- In4AlSb5 [I-4m2], +0.75% shear strain between [110] and [001]: DFT (PBEsol) (remark: without LO-TO splitting) highest-frequency Γ mode without LO–TO splitting 299 cm-1
- tetragonal rutile stannic oxide, (110) plane strained biaxially by -3%: DFT (r2SCAN) (remark: without LO-TO splitting) highest-frequency Γ mode without LO–TO splitting 843 cm-1 [lab value: unstrained SnO2 (P42/mnm): highest zone-centre phonon 781 cm⁻¹ (Raman)]
- CGeSi [C2/m]: PET-OMat-S (machine-learned potential) volume per atom 15 Å^3/atom
- C$_2$CsCu [P4/mmm]: DFT-LDA (remark: doubtful) hole conductivity effective mass (directional harmonic mean) 0.673 m_e
- Br$_2$Cl$_4$Rb$_2$Ti [I4/mmm]: DFT (PBEsol) VRH shear modulus G 6.85 GPa, Young's modulus (Voigt–Reuss–Hill average) 17.47 GPa, VRH Poisson's ratio 0.275, longitudinal sound velocity v$_l$ (polycrystalline) 2.562 km s⁻¹, transverse sound velocity v$_t$ of the polycrystalline aggregate 1.428 km s⁻¹
- Ti2ZnN [P63/mmc]: WC (remark: doubtful: it includes the strain energy of another functional's geometry) heat of formation -1.2 eV atom⁻¹
- GaInN$_2$Sc$_4$ [P-6m2]: hybrid DFT (HSE06) volume per atom 16 Å^3/atom
- B$_4$Mo$_3$Ti [Pmm2]: optB86b-vdW calculated E$_g$ 0.0 eV
- TaAu [P4/nmm], +2.4% uniaxial strain along [100], other dimensions held: AM05 density of states within about 0.2 eV of the Fermi energy 0.773 states/eV per atom, mean magnitude of the group velocity on the Fermi surface 5.081 10⁵ m/s
- AuGa$_2$Mg$_4$Pt$_3$ [C2]: DFT (r2SCAN) mean separation ⟨d⟩ between gallium and its 4 closest neighbors 2.511 angstrom
- In3GaNSb3 [R3m]: hybrid DFT (HSE06) volume per atom 28 Å^3/atom
- Ba$_4$Pd$_4$SeTe$_3$ [Imm2]: DFT (r2SCAN) wavenumber of the lowest-lying optical phonon at the Brillouin zone centre (negative if imaginary) 51.02 cm-1